DFT results

Calculations on a Ga-for-Sn substitution in La5Sn3 (#193) (Ga doping level: 16.7%) with r2SCAN yield a unit-cell edge length a of 9.437 Å, a c-axis lattice parameter of 7.124 Å, a mean distance between the dopant and its 11 nearest neighbours of 3.530 Å and a relative change in mean atomic volume of -1.137 %.
Calculations on Ba2IrO4 (I4/mmm) with LDA yield a unit-cell edge length a of 3.962 Å, a c-axis lattice parameter of 13.07 Å, a mass per unit volume of 8.597 g/cm3, an average nearest-neighbor distance of 2.172 Å and a min. internuclear distance of 1.981 Å. Experimentally, Ba2IrO4 (I4/mmm) has a = 4.03, c = 13.333 Å (K2NiF4-type layered perovskite, tetragonal).
With PBEsol, we obtain for C substituting for P (site 1 of 3) in Al4P3Sb (R3m) (1 in 12) a unit-cell edge length a of 3.907 Å, a c-axis lattice parameter of 39.24 Å, a mean distance between the dopant and its 4 nearest neighbours of 2.031 Å and a relative change in mean atomic volume of -3.592 %.
Calculations on In2Ga3As5 (Cm) with PBE yield a unit-cell edge length a of 7.264 Å, a b-axis lattice constant of 4.194 Å and a c-axis lattice parameter of 17.32 Å.
Calculations on a Sn-for-Al substitution (site 1 of 2) in InGa2Al2As5 (#8) (site fraction 1/6) with PBEsol yield a unit-cell edge length a of 7.133 Å, a b-axis lattice constant of 4.109 Å, a c-axis lattice parameter of 16.86 Å, a mean distance between the dopant and its 4 nearest neighbours of 2.664 Å and a relative change in mean atomic volume of 2.101 %.
Calculations on Sc3Al2N5 (#166) with PBE yield a unit-cell edge length a of 3.080 Å and a c-axis lattice parameter of 37.66 Å.
Calculations on Si4Ge3Sn (#1) with r2SCAN yield a unit-cell edge length a of 3.996 Å, a b-axis lattice constant of 6.933 Å and a c-axis lattice parameter of 6.941 Å.
Calculations on SiGe (#187) with r2SCAN yield a unit-cell edge length a of 3.906 Å and a c-axis lattice parameter of 6.452 Å.
With PBEsol, we obtain for a film with its surfaces parallel to the (100) planes of TiSi2 (titanium disilicide) (approximately 7 Å thick) a unit-cell edge length a of 5.906 Å, a b-axis lattice constant of 5.906 Å, an average nearest-neighbor distance of 2.456 Å and a thickness between the outermost atoms of 5.894 Å.
With r2SCAN, we obtain for B3 aluminum arsenide a unit-cell edge length a of 5.676 Å, a mass per unit volume of 3.701 g/cm3, an average nearest-neighbor distance of 2.458 Å and a min. internuclear distance of 2.458 Å. Measurements on it find a = 5.661 Å (zincblende, 298 K) and a density of 3.79 g/cm³ (298 K).
Calculations on YTaC2 (#166) with LDA yield a unit-cell edge length a of 3.248 Å and a c-axis lattice parameter of 16.53 Å.
Calculations on a Hf-for-Ti substitution in Ti2Nb3N5 (#187) (Hf doping level: 25%) with LDA yield a unit-cell edge length a of 2.914 Å, a c-axis lattice parameter of 13.93 Å, a mean distance between the dopant and its 6 nearest neighbours of 2.233 Å and a relative change in mean atomic volume of 1.975 %.
With PBEsol, we obtain for a Te-for-As substitution in NaZnAs (#129) (6.25% Te-doped, under +2.25% (001) epitaxial strain) a unit-cell edge length a of 4.217 Å, a c-axis lattice parameter of 7.000 Å, a mean distance between the dopant and its 4 nearest neighbours of 2.845 Å and a relative change in mean atomic volume of 0.854 %.
With PBEsol, we obtain for Ge substituting for B (site 1 of 2) in LaB2O4Cl (P-1) (1 in 8) a unit-cell edge length a of 4.263 Å, a b-axis lattice constant of 6.693 Å, a c-axis lattice parameter of 8.209 Å, a mean distance between the dopant and its 3 nearest neighbours of 1.815 Å and a relative change in mean atomic volume of 3.265 %.
With PBE, we obtain for ZrTi5N6 (#12) a unit-cell edge length a of 5.285 Å, a b-axis lattice constant of 9.156 Å, a c-axis lattice parameter of 5.285 Å, a mass per unit volume of 5.712 g/cm3, an average nearest-neighbor distance of 2.112 Å and an interaxial angle β in the conventional cell of 109.5 deg.
With PBE, we obtain for Sc2AlN3 (#10) a unit-cell edge length a of 5.400 Å, a b-axis lattice constant of 3.106 Å, a c-axis lattice parameter of 7.606 Å and an interaxial angle β in the conventional cell of 90.33 deg.